DFT results

Q: What does r2SCAN+U give for ZnVCl₄ in Pmc2₁?
A: The site magnetic moment (max.) is 2.40 Bohr magnetons, the magnetisation μ0M is 0.00 T and the energy of the lowest non-ferromagnetic order relative to the ferromagnetic state is -127 meV per magnetic atom.

Q: What does r2SCAN+rVV10 give for Mg₃MnTe₄ in Amm2?
A: The total magnetic moment per atom is 0.00 μ_B/atom.

Q: What does r2SCAN give for NaIrGe₄ in I4/mcm?
A: The V/N is 20.3 A^3/atom.

Task: estimate the r2SCAN result for AcCdInO4 in Pnma.
Answer: V/N 14.3 A^3/atom

Task: estimate the HSE06 result for zavaritskite (bismuthyl fluoride) in P4/nmm.
Answer: calculated smallest direct band-gap energy Eg,dir 4.52 eV, density ρ 9.29 g/cm3 and decomposition energy (negative if stable) 7 meV atom⁻¹
As measured, BiOF (P4/nmm) has a band gap of 3.4 eV and a density of 9.1 g/cm³ (E0_1 type).

Q: What does r2SCAN give for CoPO4 in Pnma?
A: The density ρ is 3.91 g/cm3 and the cohesive energy of the solid is 5.12 eV atom⁻¹.

Q: What does r2SCANh give for scheelite-type CaMoO4 in I41/a?
A: The V/N is 12.9 A^3/atom.
When CaMoO4 (I41/a) is measured, the volume is 12.98 Å³/atom (diffraction).

Task: estimate the PBEsol+DMFT at 600 K, paramagnetic result for manganese(II) selenite in R3c (double counting: following, kelvin: 600).
Answer: DMFT band gap in the paramagnetic phase 4.1 eV, largest long-lived local moment along one axis in paramagnetic DMFT 4.9 Bohr magnetons and largest instantaneous local magnetic moment along one axis from DMFT 4.89 Bohr magnetons

Task: estimate the r2SCAN result for Ag₂ReF₆ in P3̄1m (remark: the magnetic order is undecided).
Answer: total magnetic moment per atom 0.00 μ_B/atom

Q: What does PBEsol give for SrFe₂Si₂ in I4/mmm?
A: The ΔEf is -0.42 eV atom⁻¹.

Task: estimate the r2SCAN result for Rb3YCl6 in P21/c.
Answer: high-frequency dielectric constant ε∞ (r2SCAN) 2.37

Task: estimate the optB86b-vdW result for KAuI4 in P21/c.
Answer: calculated Eg 0.86 eV